Calculated properties

trigonal LiPbLaCl₆ in P3, #143 by DFT-HSE06 → computed band gap 5.0 eV
hexagonal ThO(CO₃) in P6̄m2, #187 by r²SCAN+rVV10 → computed band gap 4.7 eV
AgO in C2/c by r²SCAN+rVV10 → computed band gap 0.0 eV; vs experiment: AgO (P21/c): band gap 1.1 eV (upper end of a quoted experimental range)
rhombohedral Cs₂Ta₃ReO₁₂ in R3m, #160 by DD-r²SCANH with spin-orbit coupling → computed band gap 3.8 eV
tetragonal LiInGeS₄ in I4̄, #82 by DD-r²SCANH with spin-orbit coupling → computed band gap 4.0 eV
trigonal In₂AlAsSe₃ in P3m1, #156 by HSE06+D3 → computed band gap 1.0 eV
rhombohedral Ag₆SbAsS₆ in R3, #146 by DFT-HSE06 → computed band gap 1.8 eV
Tl2Se3(PF6)2 in P1 by DFT-HSE06 → computed band gap 2.5 eV
Cs2SeF6 in P-3m1 by DFT-HSE06 → computed band gap 5.5 eV
orthorhombic ordered Na₀.₅Li₁.₅S in Pmn2₁, #31 by DFT-HSE06 → computed band gap 4.8 eV
MgGeTe2 in R-3m by r²SCAN+rVV10 → computed band gap 0.4 eV
LiYF4 in I41/a by DFT-HSE06 → computed band gap 10.3 eV; vs experiment: band gap 10.0 eV (scheelite)
orthorhombic Tl₂PdSe₂ in Cmcm, #63 by r²SCAN+rVV10 → computed band gap 0.3 eV
beta-TeO₃ by DD-r²SCANH with spin-orbit coupling → computed band gap 3.9 eV; vs experiment: band gap 3.1 eV (reanalysis of a published diffuse reflectance spectrum)
trigonal Li₂ThAs₂ in P3̄m1, #164 by DFT-HSE06 → computed band gap 1.5 eV
monoclinic MgAu₂O₄ in C2/c, #15 by DFT-HSE06 → computed band gap 2.8 eV
hexagonal Zr₃Mo₂Ga₃B in P6₃/mcm, #193 by DFT-r2SCAN → computed band gap 0.0 eV
weberite-type Ho₃TaO₇ by DFT-HSE06 (remark: 4f levels left out) → computed band gap 5.1 eV
hexagonal CsKLi₁₂S₇ in P6̄, #174 by DFT-r2SCAN → computed band gap 4.5 eV
LaZnGaO4 in I-4 by DFT-HSE06 → computed band gap 4.7 eV
orthorhombic CHF in Amm2, #38 by DFT-HSE06 → computed band gap 7.9 eV
RbLiSiF6 in F-43m by DFT-HSE06 → computed band gap 10.0 eV
Zn2Si2O3(BO3)2 in P21 by DFT-HSE06 → computed band gap 5.9 eV
orthorhombic NaCdAs in Pnma, #62 by r²SCAN+rVV10 → computed band gap 0.1 eV